DFT results

When a neutral V_Ga center (site 5 of 6) in Ga₆N₂PAs₃ (space group P1, no. 1) (24 atoms per supercell) is calculated with HSE12, the density of states N(E) averaged over approximately EF ± 0.4 eV is 0.148 states/eV per atom.
We ran N12-SX on the (110) surface of RaTe (space group Fm-3m) (12.6 Å film) (remark: doubtful: it includes the strain energy of another functional's geometry) and found that its γ_surf is 0.50 J m⁻².
When a (101̄1)-oriented Ti₂In₂N surface (space group R3̄m, no. 166) (film 8.1 angstroms in thickness) is calculated with DFT (r2SCAN), the mean nearest-neighbour distance is 2.410 Å, the height difference between the highest and lowest nuclei in the film is 7.460 Å and the shortest interatomic distance d_min is 2.010 Å.
We ran rMS-RPBEl on a (001)-oriented KHfO₃ surface (space group C2/c, no. 15) (film 8.3 angstroms in thickness) and found that its EA is 1.69 eV.
When a neutral V_Sn center in AgCu₂SnSe₄ (space group I4̄2m, no. 121) (32 atoms per supercell) is calculated with DFT (LDA), the density of states N(E) averaged over approximately EF ± 0.4 eV is 0.617 states/eV per atom.
Measurements on bulk Mg2Si (Fm-3m) find a band gap of 0.78 eV (optical indirect gap). When a (101̄0)-oriented Mg₂Si surface (space group P6̄2m, no. 189) (film 6.1 angstroms in thickness) is calculated with DFT (LDA), the calculated energy gap is 0.00 eV.
We ran DFT (r2SCAN) on a Rh_Fe center in K₂FeC₄O₄ (space group Fddd, no. 70) (sublattice concentration 1/4) and found that its total spin magnetic moment of the cell is 1 μB and its largest single-site spin moment (m_max) is 0.054 μB.
When a (010)-oriented PdAu₆In₂ surface (space group C2/m, no. 12) (film 6.2 angstroms in thickness) is calculated with DFT (r2SCAN), the mean nearest-neighbour distance is 2.817 Å, the height difference between the highest and lowest nuclei in the film is 4.531 Å and the shortest interatomic distance d_min is 2.694 Å.
When the (100) surface of In2GaAl2As5 (space group C2) (9.2 Å film) is calculated with optB88-vdW, the ionization potential (IP) is 4.63 eV.
When the (001) surface of PuSi (space group Pnma) (11.2 Å film) is calculated with hybrid DFT (HSE06), the calculated energy gap is 0.00 eV.
We ran DFT (LDA) on a neutral Oᵢ center in Tl₂SeI₄ (space group I4/mmm, no. 139) (relative to the pure elements, supercell of 28 atoms) and found that its defect formation energy is -1.13 eV.
We ran hybrid DFT (HSE06) on a (100)-oriented VAu₃ surface (space group P4/nmm, no. 129) (film 7.8 angstroms in thickness) (remark: doubtful: it includes the strain energy of another functional's geometry) and found that its γ_surf is 1.19 J m⁻².
We ran DFT (r2SCAN) on the (100) surface of FrTl2Cl3 (space group I4/mmm) (9.4 Å film) and found that its ionization potential (IP) is 5.45 eV.
When Sc2InN3 (space group Cmcm) is calculated with DFT (LDA), the calculated smallest direct gap is 0.804 eV.
Experimentally, BaCdS2 (Pnma) has a = 7.278, b = 4.167, c = 13.919 Å (diffraction, on the paper's own axes). We ran DFT-PBEsol on BaCdS₂ (space group Pnma, no. 62) and found that its unit-cell parameter a is 7.171 Å, its b-axis lattice constant is 4.156 Å and its c lattice constant is 13.77 Å.
When Yb4Ni8Sn3Pb (space group P4/mmm) is calculated with PET-OMat-S (machine-learned potential), the G_Hill is 30.04 GPa, the E_Hill is 81.61 GPa, the highest Γ-point phonon frequency of the simulation cell is 160.1 cm-1, the polycrystalline Poisson's ratio ν (Hill average) is 0.358, the polycrystalline longitudinal sound velocity is 3.607 km/s and the transverse acoustic velocity vT in polycrystalline form is 1.694 km/s.
We ran DFT (r2SCAN) on a neutral V_Nb center in NbAuAl (space group P6̄m2, no. 187) (36 atoms per supercell) and found that its density of states N(E) averaged over approximately EF ± 0.4 eV is 0.532 states/eV per atom.
When LaGa₂SiGe (space group P3m1, no. 156) is calculated with r²SCAN+D3(BJ)+SOC (remark: doubtful: it includes the strain energy of another functional's geometry), the energy relative to the composition-weighted average of LaGa₂Ge₂ and LaGa₂Si₂ in their P3̄m1 forms is -0.939 meV per atom.
We ran DFT (r2SCAN) on a P_Ge center (next to 2 Ge and 2 Sn) in SnGe (space group P4̄m2, no. 115) (sublattice concentration 1/16) and found that its unit-cell parameter a is 4.343 Å, its c lattice constant is 12.23 Å, its average bond length at the dopant site (4 nearest neighbors) is 2.565 Å and its per-atom volume change ΔV/V0 is -0.057 %.
When the (110) surface of BaZrF6 (space group Cmme) (6.3 Å film) is calculated with r²SCAN+D3(BJ)-ATM, the calculated smallest direct gap is 7.162 eV.
When a neutral S vacancy (site 2 of 2) in Zr2TiMnS6 (space group R3) (30-atom cell, from the pure elements) is calculated with PET-OMat-S (machine-learned potential), the defect formation energy is 2.93 eV.
When a neutral Se_Te center (site 3 of 6) in Bi₄Sb₂Se₃Te₆ (space group P3m1, no. 156) (relative to the pure elements, supercell of 60 atoms) is calculated with SCAN (remark: doubtful: it includes the strain energy of another functional's geometry), the defect formation energy is -0.11 eV.
When a neutral As vacancy in Ca2Cu2AsSb (space group P-6m2) (24-atom cell) is calculated with HSEsol, the density of states N(E) averaged over approximately EF ± 0.4 eV is 0.138 states/eV per atom.
When Cs2RbIn9 (space group I-4m2) is calculated with PET-MAD-S 1.6 (machine-learned potential), the Debye temperature from elastic wave velocities is 161.9 K.
When the (010) surface of YbBr2 (space group Pbcn) (8.1 Å film) is calculated with hybrid DFT (HSE06), the EA is 2.52 eV.
We ran HSE12 on a N_S center (site 2 of 3) in a sheet of Sn₅S₆Se₄ (sublattice concentration 1/12) (remark: doubtful) and found that its EA is 4.93 eV.
When Mn2CoPtNi8 (space group P2/m) is calculated with MACE-MPA-0 (machine-learned potential), the B0 is 192 GPa.
When MnFe₂Pt₂Ni₅ (space group P4/mmm, no. 123) is calculated with DFT-PBEsol, the unit-cell parameter a is 2.607 Å and the c lattice constant is 17.44 Å.
When Nb12Ta3Mo (space group Amm2) is calculated with DFT (r2SCAN), the ρ is 10.21 g/cm³, the mean nearest-neighbour distance is 2.828 Å, the unit-cell parameter a is 6.581 Å, the b-axis lattice constant is 6.590 Å, the c lattice constant is 13.15 Å and the mean Mo–neighbor distance (8 nearest neighbors) is 2.812 Å.
Experimentally, ZnO (P63mc) has an ionisation energy of 7.82 eV (photothreshold). When a (100)-oriented ZnO surface (space group Pbca, no. 61) (film 8.2 angstroms in thickness) is calculated with DFT-PBEsol, the ionization potential (IP) is 5.64 eV.
Experiment gives TiO2 (rutile, P42/mnm) an electron affinity of 4 eV (single crystal, derived from Au barrier height, assuming effective mass 9 m0, Au Schottky barrier). We ran DFT (r2SCAN) on a (001)-oriented rutile TiO₂ surface (space group P4₂/mnm, no. 136) (film 4.4 angstroms in thickness) and found that its EA is 3.90 eV.
When the (100) surface of IrCo (space group Pnma) (9.1 Å film) is calculated with r²SCAN+rVV10, the density of states N(E) averaged over approximately EF ± 0.2 eV is 1.190 states/eV per atom, the spin polarization near the Fermi level is 6.35 % and the largest single-site spin moment (m_max) is 2.076 μB.